At the r²SCAN+rVV10 level, CsSiI3 in R3m, no. 160 shows an E_f of -0.8 eV per atom. At the r²SCAN level, YScH in P63/mmc shows an E_f of -0.3 eV per atom. According to r²SCAN, Nb5Cu2Si in I4/mcm has an E_f of -0.2 eV per atom. According to r²SCAN, Zn2CdSb3 in Pnnm, no. 58 has an E_f of -0.1 eV per atom. According to r²SCAN, calcite-type gallium borate in R-3c, no. 167 has an E_f of -2.3 eV per atom. According to r²SCAN+rVV10, ThCe3CaBa3As8 in R-3m, no. 166 has an E_f of -1.5 eV per atom. At the r²SCAN level, NdCrB2O6 in R-3, no. 148 shows an E_f of -2.9 eV per atom. At the r²SCAN+rVV10 level, Sr15LaBi12Br4 in C2221 shows an E_f of -1.3 eV per atom. At the PBEsol level, CaGeSi4 in P-3m1, no. 164 shows an E_f of -0.2 eV per atom. According to r²SCAN, PdMg2O4 in Cmmm, no. 65 has an E_f of -2.0 eV per atom. According to r²SCAN+U, tenorite (cupric oxide) has an E_f of -0.8 eV per atom. In experiments on it, the formation enthalpy is -157.3 kJ/mol (tenorite, 298 K). According to r²SCAN+rVV10, Ba2PdO3 in Immm has an E_f of -2.3 eV per atom. At the r²SCAN+rVV10 level, TiHgSe2 in P-3m1, no. 164 shows an E_f of -0.9 eV per atom. At the r²SCAN level, K2WMo2ReO12 in P4/mmm shows an E_f of -2.1 eV per atom. At the r²SCAN+rVV10 level, AlCd2CuTe4 in I-4, no. 82 shows an E_f of -0.5 eV per atom. According to r²SCAN, Re2TaTi in Fm-3m, no. 225 has an E_f of -0.5 eV per atom. At the PBEsol level, MnSiP5 in Cm, no. 8 shows an E_f of -0.4 eV per atom. At the LDA level, MgCoB4 in Cmmm shows an E_f of -0.3 eV per atom. According to r²SCAN, RhO2 in P42/mnm has an E_f of -1.0 eV per atom. As measured, it has a formation enthalpy of -244.9 kJ/mol (powder, 298.15 K, solid-state EMF cell). According to r²SCAN+U, ordered W0.125Mo0.875O3 in R3, no. 146 has an E_f of -1.9 eV per atom. According to r²SCAN+rVV10, HfPbS3 in Pnma, no. 62 has an E_f of -1.3 eV per atom. According to r²SCAN, TaTiPbTlS6 in P21/m, no. 11 has an E_f of -1.1 eV per atom. At the rev-vdW-DF2 level, titanium trisulfide in P21/m, no. 11 shows an E_f of -1.1 eV per atom. According to HSE06, alpha-Al2O3 in R-3c has an E_f of -3.2 eV per atom. Experimentally, Al2O3 (R-3c) has a formation enthalpy of -1675.7 kJ/mol (rhombohedral, 298 K). At the r²SCAN level, Hg3Zr in Pm-3m, no. 221 shows an E_f of -0.1 eV per atom. At the r²SCAN level, La3AlCO4 in P4/nmm shows an E_f of -2.7 eV per atom. At the r²SCANh level, WHfO5 in P-1, no. 2 shows an E_f of -2.9 eV per atom. According to r²SCAN+rVV10, ordered Ga0.5Al0.5Sb in R3m, no. 160 has an E_f of -0.2 eV per atom. According to r²SCAN, TaMo in Cmmm has an E_f of -0.2 eV per atom. According to r²SCAN, VAuCu2Se4 in P-42c, no. 112 has an E_f of -0.5 eV per atom. According to HSE06, Ga2GeSe in Pna21, no. 33 has an E_f of -0.3 eV per atom. At the PBEsol level, Ru2NbGe in Fm-3m shows an E_f of -0.3 eV per atom.